DFT results

compound & symmetry & system & theory & remark & result & observed \\
\hline
Hg2Mg2Se3Te & P-4m2 & -1.6% biaxial strain in the (100) plane & r2SCANh & - & computed smallest direct gap 1.039 eV & - \\
HfTiRuPtSb2 & Cc & +2.4% uniaxial strain along [010], other dimensions held & DSH+SOC & - & computed smallest direct gap 1.379 eV & - \\
Ag1 Cu1 Ge1 S4 Zn1 & I$\bar{4}$ & +1.12% [110]/[001] shear strain & HSE06 & - & computed smallest direct gap 1.607 eV; elastic strain energy 0.293 meV per atom; shear component of the stress tensor 0.409 GPa & - \\
CsLi2BiBr6 & R-3 & +1% biaxial strain in the (10-10) plane, other dimensions held & HSE03 & - & computed smallest direct gap 4.093 eV & - \\
ordered In$_{0.75}$Al$_{0.25}$P & R3m & - & HISS & - & computed smallest direct gap 2.351 eV & In0.75Al0.25P (alloy, P63mc): band gap = 2.05 eV (nanostructure, 300 K, cathodoluminescence) \\
beta-As$_2$Te$_3$ & - & - & rVV10 & doubtful: the gap is so narrow that the bands may be crossed or inverted & computed smallest direct gap 0.099 eV & As2Te3 (monoclinic, C2/m): band gap = 1.0 eV (0 K) \\
cesium gold sulfide CsAu$_3$S$_2$ & P$\bar{3}$m1 & - & WC & - & computed smallest direct gap 2.502 eV & - \\
Cs1 I1 O6 Pt1 & P312 & - & GW (G0W0 from PBEsol) & - & computed smallest direct gap 3.933 eV & - \\
SrGa2P2 & P63/mmc & on the lattice of SrAl2P2 & GW (G0W0 from r2SCAN) & - & computed smallest direct gap 1.298 eV & - \\
indium aluminum nitride In$_2$AlN$_3$ & P$\bar{3}$m1 & - & TASK & - & computed smallest direct gap 2.135 eV & - \\
ordered Sr$_{0.75}$Ca$_{0.25}$Br$_2$ & I4/mmm & - & B1WC & - & computed smallest direct gap 5.112 eV & - \\
Ga2 In3 P2 Sb3 & C2 & (010)-plane biaxial strain: -0.8% & HISS & - & computed smallest direct gap 1.333 eV; elastic strain energy 1.114 meV per atom; avg. in-plane stress (+ = tension) -0.806 GPa & - \\